DFT results

When gamma-O₂Te ((001) plane strained biaxially by -0.75%) is calculated with DFT (PBE), the cell parameter a is 4.443 Å, the lattice constant b is 5.073 Å, the c-axis length is 8.854 Å, the theoretical density is 5.313 g cm⁻³, the average nearest-neighbour interatomic distance is 1.900 Å and the minimum distance from O to its nearest neighbors is 1.881 Å. Measurements on O2Te (P212121) find a = 4.343 Å (single crystal, 296 K, single-crystal X-ray diffraction, on the paper's own axes). Measurements on unstrained O2Te (paratellurite, P41212) find a density of 5.9 g/cm³ (single crystal, 293 K).
We ran r2SCAN meta-GGA on cubic AgLuOsY (F4̄3m, No. 216) and found that its formation energy is -0.32 eV/atom.
We ran SCAN on orthorhombic S₈Sn₃Ti (Cmmm, No. 65) (pressurized to 1.5 GPa) and found that its electronic DOS in a window of about ±0.4 eV centered on the Fermi energy is 0.324 states/eV per atom.
We ran SevenNet-0 (machine-learned potential) on B2 AgMg (Pm3̄m, No. 221) and found that its bulk modulus is 59 GPa. Experimentally, AgMg (Pm-3m) has a bulk modulus of 66.2 GPa (beta', single crystal, 250 K, from single-crystal elastic constants).